formula  symmetry  case  measured  functional  result
Mn5Si3-type Y5Si3  -  -  density 4.514 g/cm³ (X-ray)  DFT (r2SCAN)  density 4.43 g cm⁻³; energy above the convex hull of competing phases -54 meV/atom; cohesive energy per atom 5.11 eV per atom; total DOS at the Fermi energy 0.51 per eV per atom
CdPbAs4P10  Pnma  -  -  DFT (r2SCAN)  theoretical energy band gap 1.57 eV
BaSi2  No. 191  -  BaSi2 (orthorhombic BaSi2 type, Pnma): density 3.54 g/cm³  r²SCAN+rVV10  density 4.32 g cm⁻³; energy above the convex hull of competing phases 43 meV/atom; cohesive energy per atom 4.38 eV per atom; total DOS at the Fermi energy 0.59 per eV per atom
FeSb2  Pnnm  -  -  DFT (r2SCAN)  maximum local moment m_max 2.13 Bohr magnetons; saturation magnetization 0.00 T; absolute spin polarisation at the Fermi level 0.0 %; min(E_non-FM) − E_FM -24 meV per magnetic atom
Zn3B2O6  No. 58  -  Zn3B2O6 (Cc): volume 11.16 Å³/atom (diffraction)  DFT (r2SCAN)  atomic volume 9.5 Å³ per atom
BiPbNi2Y2  No. 115  -  -  DFT (r2SCAN)  formation energy per atom -0.62 eV per atom
InOI  Pmmn  start: r²SCAN  -  GW (G0W0 from r²SCAN)  theoretical energy band gap 2.83 eV
HfO2: monoclinic HfO2 with 1 Si added, and 1 Hf and 2 O removed, in charge state +2, structure ba4361  -  -  -  Ours   (PBEsol)  E_rel (start = 0) -0.54 eV
SnHfO4  No. 30  -  -  DFT (r2SCAN)  density 8.29 g cm⁻³; cohesive energy per atom 6.30 eV per atom
BaPtGe  P213  -  -  hybrid DFT (HSE06)  theoretical energy band gap 0.00 eV
WC-type MoN(10-10) slab  -  -  -  r²SCAN+rVV10  surface energy per unit area 2.09 J/m²
FeCuSr2O6  No. 225  -  -  r²SCAN+U  maximum local moment m_max 3.30 Bohr magnetons; saturation magnetization 0.00 T; absolute spin polarisation at the Fermi level 0.0 %; min(E_non-FM) − E_FM -123 meV per magnetic atom